First-principles data

r²SCAN predicts that HfBiZn (Pmmn) (2 + 2 superlattice) has a mean atomic volume of 24.6 Å^3/atom.

PBE predicts that tetragonal LuSbN2F2 (P-4m2) has a mean atomic volume of 12.9 Å^3/atom.

r²SCAN gives hexagonal TaNb5C3N3 (P-62m) (m/n superlattice, m = 2, n = 2) a mean atomic volume of 10.9 Å^3/atom.

r²SCAN predicts that CsTaS3 (P63mc) has a mean atomic volume of 28.8 Å^3/atom.

PBE gives trigonal ordered PdNiSe0.5S0.5Te (P3m1) (m/n superlattice, m = 1, n = 1) a mean atomic volume of 18.3 Å^3/atom.

PET-OMat-S (machine-learned potential) predicts that PtNiSiGe (Pm) (1 + 1 superlattice) has a mean atomic volume of 14.6 Å^3/atom.

PET-OMat-S (machine-learned potential) gives monoclinic PdNiTe2Se2 (P2) (m/n superlattice, m = 2, n = 2) a mean atomic volume of 22.0 Å^3/atom.

PBEsol gives Pb (Fm-3m) a mean atomic volume of 30.1 Å^3/atom. Experimentally, it has a volume of 30.33 Å³/atom (diffraction).